B3LYP gives Cd2Hg2SeTe3 (space group R3m) a theoretical VBM–CBM gap of 0.4 eV.
HSE06@PBE gives high cristobalite (O2Si) a theoretical VBM–CBM gap of 7.2 eV. Experiment gives O2Si (phase not stated) a band gap of 9.0 eV (indirect).
GGA-PBEsol gives Al2GaN3 (space group Cm) (Cm order with 50% unlike pairs) a theoretical VBM–CBM gap of 3.3 eV. Measurements on Al2GaN3 (alloy, P63mc) find a band gap of 4.87 eV (film, optical transmittance and reflectance).
HSE06@PBE gives O3P4Si3Y2 (space group P-421m) a theoretical VBM–CBM gap of 2.0 eV.